DFT results

When GaSb (F-43m) is measured, the ionisation energy is 4.76 eV.
Q: What does revPBE give for the 2H-GaSb(101̄0) surface (11.4 Å thick film)?
A: The ionisation energy is 4.25 eV.

In the lab, GeSe2O6 (P21/c) shows a band gap of 5.27 eV (powder, optical diffuse reflectance).
Task: estimate the LDA result for GeSe₂O₆ (No. 14).
Answer: calculated energy gap 3.96 eV

Q: What does PBE give for Ba₂TiSnO₆ (No. 99)?
A: The ΔE_mix vs. R3m BaTiO₃ and R3m BaSnO₃ is -4.587 meV per atom.

Q: What does PBEsol give for the TiRe(010) surface (No. 65) (18.2 Å thick film) (remark: doubtful: it includes the strain energy of another functional's geometry)?
A: The surface energy is 2.81 J/m².

Task: estimate the PBEsol result for the HfTiN₂(110) surface (No. 123) (4.4 Å thick film).
Answer: surface energy 1.64 J/m²

Task: estimate the PBEsol result for Ni_{Cu} (site 5 of 6) in Co₄Cu₃ (No. 156) (with 5.56% nickel).
Answer: cell parameter a 2.469 Å, c 28.54 Å, mean distance between the dopant and its 12 nearest neighbours 2.489 Å and per-atom volume change ΔV/V0 -0.179 %

Q: What does HSE06 give for a nanosheet of AlB₃N₄?
A: The calculated energy gap is 5.08 eV.

Q: What does PBE+D3(BJ) give for neutral V_{Se} (next to 3 Ti) in TiSnSe₄ (No. 164) (24 atoms/cell)?
A: The mean radial shift ⟨Δr⟩ of the defect's first neighbours (negative if inward) is 0.280 Å and the max. displacement of host atoms is 0.294 Å.

Q: What does PBE+D3(BJ) give for CdZnSnO₄ (No. 51)?
A: The calculated energy gap is 0.32 eV.

Q: What does MACE-MPA-0+D3(BJ) (machine-learned potential) give for InAlSSe (Pm)?
A: The Hill-averaged shear modulus GH is 18.17 GPa, the VRH-averaged elastic modulus E is 45.88 GPa, the highest phonon frequency at q = 0 for the cell used in the calculation is 418.3 cm^-1 and the VRH Poisson's ratio is 0.263.

Task: estimate the rev-vdW-DF2 result for a nanosheet of rhombohedral BN (1L nanosheet).
Answer: hole effective mass mh* harmonically averaged over directions 0.649 m₀

Task: estimate the PET-OMat-S (machine-learned potential) result for the WN₂(112̄0) surface (No. 194) (8.7 Å thick film).
Answer: surface energy 3.22 J/m²

Task: estimate the HSE06 result for the Sc₂GaN₃(001) surface (No. 139) (19.7 Å thick film).
Answer: calculated energy gap 1.39 eV

Q: What does HSE06 give for pyrochroite H2MnO2 (P-3m1) (remark: not the ground state)?
A: The calculated energy gap is 2.78 eV.

Q: What does PBE give for Mo_{Nb} in Tl₃NbSe₄ (No. 217) (1 of 4 replaced)?
A: The cell parameter a is 8.028 Å, the mean distance between the dopant and its 4 nearest neighbours is 2.375 Å and the per-atom volume change ΔV/V0 is -0.488 %.

Q: What does PBEsol give for neutral V_{Mo} in W₃Mo₂N₅ (No. 187) (40-atom host supercell, chemical potentials taken from the elemental phases)?
A: The formation energy E_f is -0.38 eV.

Q: What does rSCAN give for the (11-20) surface of Al3BAs4 (R3m) (9.6 Å film)?
A: The EA is 4.53 eV.

Experiment gives bulk CsCl (CsCl type, Pm-3m) a band gap of 8.3 eV (mostly low-temperature values).
Task: estimate the HSE06 result for the (001) surface of rock-salt CsCl (Fm-3m) (14.2 Å film).
Answer: calculated minimum vertical band gap 5.761 eV

Task: estimate the HSE06 result for a (11-20) film of MgSnCTe (about 8 Å thick (on the ordered crystal's own axes), with S for the outermost Te) (remark: doubtful: the step to a band edge, which was taken from another method's bands, may not hold here).
Answer: calculated energy gap 0.00 eV

Task: estimate the PBE result for CuSb₂GaSe₅ (No. 156).
Answer: DOS near EF (about ±0.2 eV) 0.203 states/eV per atom

Q: What does HSE06@PBE give for the AgLiCl₂(101̄0) surface (No. 166) (6.5 Å thick film)?
A: The ionisation energy is 6.99 eV.

Task: estimate the r2SCAN result for neutral V_{Mo} in TiMoRh₃Co₃ (No. 99) (32 atoms/cell) (remark: doubtful).
Answer: total spin magnetic moment of the cell 16.56 μ_B and highest spin moment of any atom 1.707 μ_B

In the lab, PbTe (Fm-3m) shows an electron affinity of 4.6 eV.
Task: estimate the PBE result for the rock-salt PbTe(110) surface (18.6 Å thick film).
Answer: EA 3.97 eV

Task: estimate the revPBE+D3(BJ) result for Sn₃GeO₈ (No. 21).
Answer: calculated energy gap 0.96 eV

Q: What does SevenNet-l3i5 (machine-learned potential) give for TaNb₇N₈ (No. 25)?
A: The Hill-averaged shear modulus GH is 158.7 GPa, the VRH-averaged elastic modulus E is 405.5 GPa and the VRH Poisson's ratio is 0.278.

Q: What does revTPSS give for P-AuBr?
A: The calculated energy gap is 1.69 eV.

Q: What does PBE+D3(BJ) give for In3GaSeS3 (Pm) (remark: doubtful)?
A: The mean clamped-ion dielectric constant is 7.439.

Task: estimate the PET-OMat-S (machine-learned potential) result for CrMoCN (P-6m2).
Answer: Hill-averaged shear modulus GH 213.1 GPa, VRH-averaged elastic modulus E 529.8 GPa, C11 552.7 GPa, C12 186.2 GPa, C13 215.2 GPa and C33 814.9 GPa

Q: What does PBE give for the Ta₂N(101̄0) surface (No. 164) (8.1 Å thick film)?
A: The work function φ is 4.01 eV.

Q: What does PBE give for neutral Sn_{Si} in Sn₂SiGe₃ (No. 156) (24 atoms/cell)?
A: The DOS near EF (about ±0.4 eV) is 0.075 states/eV per atom.

Task: estimate the optB88-vdW result for a sheet of Nb2SeS3Br4 (Cm) (2 layers).
Answer: ionisation energy 5.68 eV

Q: What does PBEsol give for Hg substituting for In in wurtzite InN (P63mc) (1 in 18) (remark: doubtful)?
A: The total spin magnetic moment of the cell is 0.445 μ_B and the highest spin moment of any atom is 0.048 μ_B.